Simulation summary

Crystal, Space group, System, measured, Functional, Remark, Result
2H-AgFeO2, P63/mmc, -, "AgFeO2 (3-layer polytype, R-3m): optical gap = 1.82 eV (powder, diffuse reflectance)", r2SCAN+U, -, calculated VBM–CBM gap 1.66 eV
PbLa2Te4(100), I-42d, -, -, the study of adsorption in HSE06+D4 (starting from r2SCAN's structures), -, adsorption energy of hydrogen from HSE06 with the D4 dispersion correction 0.97 eV
La3Ge5(010), Fdd2, -, -, r2SCAN, -, vacuum work function 3.30 eV
Nd2Nb3Si4(001), Pnma, -, -, r2SCAN, -, E_surf 1.79 J/m²
Ca3LaMn2O8(110), Amm2, -, -, r2SCAN, -, E_surf 1.08 J/m²
Mg(CH5N3)6(BH4)2, R-3, -, -, r2SCAN+rVV10, -, single-particle level of the hole polaron measured from the VBM 2.06 eV; self-trapping energy for holes 0.764 eV
MnCu4In(11-22), P63mc, -, -, r2SCAN, -, E_surf 1.51 J/m²
TlAlI4(011), P21/c, -, -, r2SCAN+rVV10, about 0.3 eV less on a face of like energy, semilocal electron affinity χ = E_vac − EC 2.89 eV; E_vac − E_VBM (semilocal DFT) 6.67 eV
InB3O6, C2, -, -, "G0W0@r2SCAN, before the exciton", -, calculated G0W0 band gap without excitonic effects 6.73 eV
Sc5GeTe5, C2/m, -, -, r2SCAN+rVV10, -, G 40 GPa; E 99 GPa
ZnAl2SnN4, I-42m, neutral N vacancy, -, r2SCAN, -, vacancy-induced Δμ_tot 0.00 μB
Lu3Ga5O12 (LuGG), Ia-3d, start: r²SCAN, "optical gap = 5.53 eV (295 K, absorption onset)", G0W0@r2SCAN, -, "min. Eg^dir (G0W0, r2SCAN start) 5.89 eV; energy difference between the lowest direct and fundamental quasiparticle gaps (G₀W₀, r²SCAN starting point) 0.00 eV"
Ag2HgSiSeS3, Pmn21, -, -, r2SCAN+rVV10, -, net magnetic moment μ 0.00 μ_B/atom
RuPt3, P4/nmm, -, -, r2SCAN, -, G 91 GPa; E 247 GPa
MgZn2Te3, Cc, -, -, G0W0 with spin-orbit coupling, -, calculated VBM–CBM gap 2.74 eV
Al2AsP(113), P-4m2, -, -, r2SCAN, -, E_surf 1.18 J/m²
AlGeSe, R-3m, -, -, r2SCAN, -, formation energy per atom -0.59 eV per atom
Zn3Te2Se(132), Imm2, -, -, r2SCAN, -, E_surf 0.34 J/m²
NbV2P, Cmcm, -, -, r2SCAN+rVV10, -, incompressibility 219 GPa
BaSb2O6 (barium metaantimonate), P-31m, -, -, r2SCAN, -, surface oxygen vacancy formation energy 3.38 eV
1T-zirconium(IV) telluride, -, -, -, r2SCAN+D4, -, elongation of the equilibrium morphology 1; flatness of the equilibrium crystal shape 3.8; fraction of the Wulff shape covered by the predominant {hkl} family 60 %; Wulff-shape surface energy Σγ_hkl A_hkl/ΣA_hkl 0.28 J/m²; 5 nm particle formation energy -0.970 eV per atom; sphericity of the equilibrium crystal shape 0.71
HfNbGe, I4/mmm, -, -, PBEsol, -, average volume per atom 17.8 Å3/atom
MgZn3Te4, I-42m, -, -, r2SCAN+rVV10, -, elongation of the equilibrium morphology 1; flatness of the equilibrium crystal shape 1.022; fraction of the Wulff shape covered by the predominant {hkl} family 64 %; Wulff-shape surface energy Σγ_hkl A_hkl/ΣA_hkl 0.44 J/m²; 5 nm particle formation energy -0.537 eV per atom; sphericity of the equilibrium crystal shape 0.91
Ta5Ge3, I4/mcm, -, -, r2SCAN, -, r²SCAN adsorption energy of H -1.20 eV; E_ads of OH (r2SCAN) -2.422 eV; r²SCAN adsorption energy difference ΔE_H − ΔE_OH 1.22 eV